Crystal & Space group & Theory & Result & measured \\
\hline
KUO(PO4) & C2/c & r²SCAN+U shifted to the HSE06 gap & principal refractive index at 589 nm (axis close to the bc-plane normal) 1.69; b-axis refractive index at 589 nm 1.72; refractive index at 7° from [001] at a wavelength of 589 nm 1.81 & - \\
Cs2TlCaCl5 & P4/mmm & r²SCAN+rVV10 shifted to the HSE06 gap & ordinary refractive index at 589 nm 1.72; n (E ∥ c, λ = 589 nm) 1.74 & - \\
orthorhombic AgLaBaTe$_{2}$S & Cmcm, no. 63 & r²SCAN+rVV10 shifted to the HSE06 gap & n$_{a}$(589 nm) 3.09; b-axis refractive index at 589 nm 3.09; n (E ∥ c, λ = 589 nm) 2.96 & - \\
YBiO3 & Pnma & r²SCAN shifted to the HSE06 gap & n$_{a}$(589 nm) 2.27; b-axis refractive index at 589 nm 2.30; n (E ∥ c, λ = 589 nm) 2.34 & - \\
rhombohedral ZnThAsN & R$\bar{3}$m, no. 166 & r²SCAN shifted to the HSE06 gap & ordinary refractive index at 589 nm 3.55; n (E ∥ c, λ = 589 nm) 3.67 & - \\
KPbMnBr5 & C2/c & r²SCAN+U+rVV10 shifted to the HSE06 gap & refractive index at 589 nm for light polarized at 33° to a 1.93; b-axis refractive index at 589 nm 1.96; refractive index at 10° from [001] at a wavelength of 589 nm 1.97 & - \\
C14H8Cl4K2O5 & C2/c & r²SCAN+rVV10 shifted to the HSE06 gap & b-axis refractive index at 589 nm 1.64; index of refraction at 589 nm for light polarized perpendicular to the ab-plane 1.83; n$_{a}$(589 nm) 1.91 & - \\
triclinic C$_{13}$H$_{8}$Br$_{2}$INO & P$\bar{1}$, no. 2 & r²SCAN+rVV10 shifted to the HSE06 gap & refractive index at 589 nm for light polarized at 35° to a 1.68; n(589 nm) at 29° from the b axis 2.10; refractive index at 33° from [001] at a wavelength of 589 nm 2.75 & - \\
orthorhombic La$_{2}$CN$_{3}$I & Cmmm, no. 65 & r²SCAN shifted to the HSE06 gap & n$_{a}$(589 nm) 2.34; b-axis refractive index at 589 nm 2.46; n (E ∥ c, λ = 589 nm) 2.32 & - \\
monoclinic C$_{17}$H$_{11}$MnN$_{5}$S$_{2}$ & C2/c, no. 15 & r²SCAN+rVV10 shifted to the HSE06 gap & refractive index at 589 nm for light polarized at 6° to a 1.65; refractive index n for 589 nm light polarised almost normal to the a–b plane 2.03; b-axis refractive index at 589 nm 2.04 & - \\
orthorhombic PdCs$_{2}$Br$_{2}$Cl$_{2}$ & Cmmm, no. 65 & r²SCAN+rVV10 shifted to the HSE06 gap & n$_{a}$(589 nm) 1.90; b-axis refractive index at 589 nm 1.81; n (E ∥ c, λ = 589 nm) 1.64 & - \\
rhombohedral Bi$_{2}$Au$_{3}$K$_{2}$Cs & R$\bar{3}$m, no. 166 & r²SCAN+rVV10 shifted to the HSE06 gap & ordinary refractive index at 589 nm 4.18; n (E ∥ c, λ = 589 nm) 4.61 & - \\
CsK2LiH4 & Cmcm & r²SCAN shifted to the HSE06 gap & n$_{a}$(589 nm) 1.68; b-axis refractive index at 589 nm 1.69; n (E ∥ c, λ = 589 nm) 1.67 & - \\
orthorhombic Bi$_{2}$Te$_{3}$ (dibismuth tritelluride) & Pnma, no. 62 & r²SCAN shifted to the HSE06 gap with spin–orbit coupling & n$_{a}$(589 nm) 4.32; b-axis refractive index at 589 nm 4.30; n (E ∥ c, λ = 589 nm) 4.73 & Bi2Te3 (R-3m): refractive index = 9.2 (single crystal, at 11000 nm, 118 K, infrared); Bi2Te3 (phase not stated): refractive index = 9.2 (single crystal, in the basal plane, over 8-14 um wavelength) \\
tetragonal NiLi$_{3}$OF$_{3}$ & P4/mmm, no. 123 & r²SCAN+U shifted to the HSE06 gap & ordinary refractive index at 589 nm 1.67; n (E ∥ c, λ = 589 nm) 1.54 & - \\
orthorhombic Ti$_{2}$Ca$_{3}$O$_{7}$ & Imm2, no. 44 & r²SCAN shifted to the HSE06 gap & n$_{a}$(589 nm) 2.15; b-axis refractive index at 589 nm 2.19; n (E ∥ c, λ = 589 nm) 2.14 & Ti2Ca3O7 (Cmc21): refractive index = 2.22 (at 589 nm, in the basal plane), refractive index = 2.16 (at 589 nm, along c) \\
trigonal VPbKCl$_{6}$ & P312, no. 149 & r²SCAN+U+rVV10 shifted to the HSE06 gap & ordinary refractive index at 589 nm 1.94; n (E ∥ c, λ = 589 nm) 1.80 & - \\
triclinic MnNa$_{2}$KBr$_{6}$ & P1, no. 1 & r²SCAN+U+rVV10 shifted to the HSE06 gap & n(589 nm) at 34° from the b axis 1.45; refractive index at 589 nm for light polarized at 53° to a 1.71; refractive index at 589 nm for light polarized at 46° to a 2.01 & - \\
rhombohedral BiCr$_{3}$B$_{4}$O$_{12}$ & R32, no. 155 & r²SCAN+U shifted to the HSE06 gap & ordinary refractive index at 589 nm 2.07; n (E ∥ c, λ = 589 nm) 1.98 & - \\
monoclinic RbSeO$_{2}$Cl & P2$_{1}$/m, no. 11 & r²SCAN shifted to the HSE06 gap & n (E ∥ c, λ = 589 nm) 1.67; b-axis refractive index at 589 nm 1.80; n(589 nm) for E ⊥ bc 2.39 & - \\
rhombohedral Be$_{3}$GdAs$_{3}$ & R$\bar{3}$, no. 148 & r²SCAN shifted to the HSE06 gap & ordinary refractive index at 589 nm 4.17; n (E ∥ c, λ = 589 nm) 5.03 & - \\
monoclinic NbCs$_{2}$Se$_{2}$S & C2/m, no. 12 & r²SCAN+rVV10 shifted to the HSE06 gap & b-axis refractive index at 589 nm 2.12; refractive index at 589 nm for light polarized at 6° to a 2.35; refractive index n for 589 nm light polarised almost normal to the a–b plane 2.47 & - \\
orthorhombic MgCa$_{3}$Te$_{4}$ & Cmmm, no. 65 & r²SCAN+rVV10 shifted to the HSE06 gap & n$_{a}$(589 nm) 2.70; b-axis refractive index at 589 nm 2.69; n (E ∥ c, λ = 589 nm) 2.69 & - \\
monoclinic C$_{16}$H$_{20}$O & P2$_{1}$, no. 4 & r²SCAN+rVV10 shifted to the HSE06 gap & b-axis refractive index at 589 nm 1.71; refractive index at 30° from [001] at a wavelength of 589 nm 1.73; refractive index at 589 nm for light polarized at 33° to a 1.78 & - \\